DFT results

According to DFT-r2SCAN, body-centered tetragonal lithium boron nitride has a net magnetization of 0.0 Bohr magnetons per atom.
According to PBE saddle and defect formation energies, Al with 0.15% Ca, 120 nm grains and Σ5(310) boundaries has an Ea of the host metal in the covered GB of 0.984 eV.
According to TASK, B1 sodium fluoride has a calculated TASK lowest direct band gap minus fundamental band gap of 0.00 eV.
According to VASP (PBEsol), Ca-doped InP (1.5×10¹⁴ cm⁻³) under +0.6% strain (remark: the next with an even envelope) has a level spacing ΔE (ground to next level) of 19.1 meV.
At the DFT-r2SCAN level, CeNiGe (I41md) shows a net magnetization of 0.3 Bohr magnetons per atom.
At the DFT-r2SCAN level, LiSbSc (F-43m) shows an atomic volume of 20 Å^3/atom.
At the DFT-HSE06 level, CsNaS (P4/nmm) shows a calculated min. direct gap of 3.74 eV.
According to DFT-r2SCAN, a (10-10)-oriented surface of titanium arsenide (P6_3/mmc) has a workfunction of 4.4 eV.
At the r²SCAN+rVV10 level, CuOTl (I-4m2) shows an atomic volume of 18 Å^3/atom.
According to HSE (33% exact exchange) defect energies in mass action, ZnTe:P (N_P = 10^19.42 cm⁻³, T_growth = 1000 °C, anion share = 0.45) has a common logarithm of the number of holes per cubic centimeter of 19.42 and a log₁₀(compensating charge density/cm⁻³) of 16.59.
According to our DFT code (PBEsol), Si: silicon with 1 B and 1 Sn added, and 3 Si removed, in charge state −1, structure 24e1ac has a net change in energy since the start of -1.07 eV.
At the DFT-r2SCAN level, lithium gallate (I4_1/amd) shows an atomic volume of 9 Å^3/atom. Experiment gives LiGaO2 (Pna21) a volume of 10.75 Å³/atom (diffraction).
According to HSE06+D3, wurtsalt ZnZrN2 (P3m1) has a net magnetization of 0.0 Bohr magnetons per atom.
At the DFT-r2SCAN level, ordered W0.75Mo0.25C (Imm2) shows a net magnetization of 0.0 Bohr magnetons per atom.
At the r²SCAN+rVV10 level, a (1 3 1)-oriented surface of CrB-type vanadium monoboride shows a workfunction of 3.9 eV.
At the r²SCAN+rVV10 level, a (0 1 0)-oriented surface of BrLaO2Pb (Cmcm) shows an electron affinity Eea calculated with a semilocal XC functional of 2.96 eV and a VBM depth below vacuum (semi-local functional) of 6.24 eV.